DFT results

Crystal, Symmetry, Case, Theory, Remark, Result, expt.
ZnGa2GeO6, No. 187, -, r2SCAN+D3(BJ), -, density of states within about 0.2 eV of the Fermi energy 0.064 states/eV per atom, -
HfRh4Zn2Si, P4/mmm, -, MACE-MPA-0 (machine-learned potential), without LO-TO splitting, highest optical phonon frequency at Γ 281 cm^-1, -
cotunnite hafnium oxide, No. 62, -, GLLB-SC, -, electron effective mass m* 0.89 mₑ, -
alpha-TiPt, -, +1% (100) biaxial strain, PET-MAD-S 1.6 (machine-learned potential), -, V/N 16 Å³/atom, unstrained TiPt (Pm-3m): volume 16.26 Å³/atom (diffraction)
CrPt5, No. 123, +1% (001) biaxial strain, DFT-PBEsol, -, calculated E_g 0.0 eV, -
iodine, No. 139, -, r2SCAN+D3(BJ), -, V/N 38 Å³/atom, "I (Cmce): volume 41.15 Å³/atom (100 K, diffraction)"
C6Br6, No. 14, in the C6Cl6 lattice, PET-MAD-S 1.6+D3(BJ) (machine-learned potential), -, shear modulus (VRH average) 14.90 GPa; polycrystalline Young's modulus (Hill) 39.16 GPa; Poisson's ratio (Voigt–Reuss–Hill average) 0.314, -
HfTaAl, No. 194, -, DFT-HSE06, -, elastic constant C44 73.16 GPa; Poisson's ratio (Voigt–Reuss–Hill average) 0.258; polycrystalline longitudinal sound velocity 4.797 km/s; polycrystalline shear wave velocity 2.739 km/s; Θ_D (elastic) 344.2 K, -